| Compound | Symmetry | Case | experiment | Functional | Remark | Result |
|---|---|---|---|---|---|---|
| indium β-alumina (InAl11O17) | - | -1% biaxial strain parallel to (10-10) | - | r²SCAN | - | lowest q = 0 optical phonon frequency ν_opt (minus sign if imaginary) 40.46 cm^-1; orientationally averaged electronic relative permittivity εr,∞ 3.072; directionally averaged long-wavelength refractive index 1.753 |
| PdGe2 | #64 | - | - | PBEsol | - | atomic volume 17.1 A^3/atom |
| Al5PtPd2 | #139 | - | - | HISS | - | atomic volume 14.4 A^3/atom |
| C12H10Cl2ZnN2O4 | #2 | in the C12H10Cl2HgN2O4 lattice | - | rVV10 | - | harmonic mean of the directional hole effective masses 4.257 m_e |
| Pd2Cu2Sn | #12 | +1% biaxial strain parallel to (001) | - | r²SCAN | - | cell parameter a 8.261 Å; length of lattice vector b 4.069 Å; c-axis length 5.862 Å; density 10.27 g/cm³; mean distance to the closest neighbouring atom 2.620 Å; shortest Pd–X distance (X in the first shell) 2.688 Å |
| rutile VO2 | - | [001]–[100] shear strain: +1.5% | - | BEEF-vdW | - | magnetic moment 0.33 μB per atom |
| CoNi2Pd3 | #155 | - | - | PBEsol | - | D(E) averaged from about 0.2 eV below to about 0.2 eV above EF 1.407 states/eV per atom; spin polarisation in the vicinity of the Fermi level -78.25 %; maximum local spin moment 2.060 Bohr magnetons |
| GeCl3 | R-3 | at 2 GPa | - | GW (G0W0@HSE06) | - | E_onset (α = 10 μm⁻¹) 6.817 eV; extinction coefficient at 589 nm 0.000 |
| Ta7Ni | #139 | - | - | r²SCAN | - | D(E) averaged from about 0.2 eV below to about 0.2 eV above EF 0.707 states/eV per atom |
| Au4Sn | #87 | - | - | r2SCAN+SOC | - | heat of formation 0.01 eV/atom |
| Li5PSe | #123 | - | - | MACE-MPA-0 (machine-learned potential) | without LO-TO splitting | highest-frequency Γ mode without LO–TO splitting 445 cm^-1 |
| YTaN2O | Ima2 | - | YTaN2O (alloy, Pnma): band gap 2.1 eV (diffuse reflectance) | HSE06 | - | calculated min. direct gap 2.284 eV |
| Ni5Co2Cu4 | #8 | - | - | MACE-MPA-0 (machine-learned potential) | - | atomic volume 11.3 A^3/atom |
| Y2Hf2Co3 | #166 | - | - | r²SCAN | - | D(E) averaged from about 0.2 eV below to about 0.2 eV above EF 0.550 states/eV per atom |
| Ni4AuSn5 | #123 | - | - | r²SCAN | doubtful: it includes the strain energy of another functional's geometry | heat of formation 0.11 eV/atom |
| Sr3RuFe2O9 | #123 | - | - | PBEsol | - | magnetic moment 0.50 μB per atom |